Simulation summary

| Formula | Symmetry | Case | Functional | Remark | Volume [Å³ per atom] | measured |
|---|---|---|---|---|---|---|
| tetragonal Rb₂TeCl₄I₂ | I4/m | - | MACE-MPA-0 (machine-learned potential) | - | 39.3 | - |
| orthorhombic magnesium metastannate | Cmcm | - | PET-OMAD-S (machine-learned potential) | - | 10.9 | - |
| InGaPSb | R3m | +2.4% uniaxial strain along [0001] | DFT-HSE06 | - | 27.8 | - |
| tetragonal Ga₃CuP₂Se₂ | P4̄m2 | - | SG4 | - | 20.7 | - |
| pyrite-type platinum diarsenide | - | - | DFT (LDA) | - | 17.5 | volume = 17.70 Å³/atom (diffraction) |
| half-Heusler IrHfAs | F4̄3m | - | DFT-r2SCAN | - | 18.8 | - |
| Mg2SeTe | R3m | - | DFT-r2SCAN | - | 29.8 | - |
| B11 AuTi | - | - | DFT-r2SCAN | - | 16.9 | AuTi (Pm-3m): volume = 17.23 Å³/atom (diffraction) |
| tetragonal IrPrSi | P4/nmm | - | DFT-PBEsol | - | 19.2 | - |
| BaGeAs | P-6m2 | - | r2SCAN-L | - | 29.1 | - |
| hexagonal NiFe₃ | P6₃/mmc | - | DFT-r2SCAN | not the ground state | 11.8 | - |
| rhombohedral ScHBrI | R3m | - | SevenNet-l3i5+D3(BJ) (machine-learned potential) | - | 21.7 | - |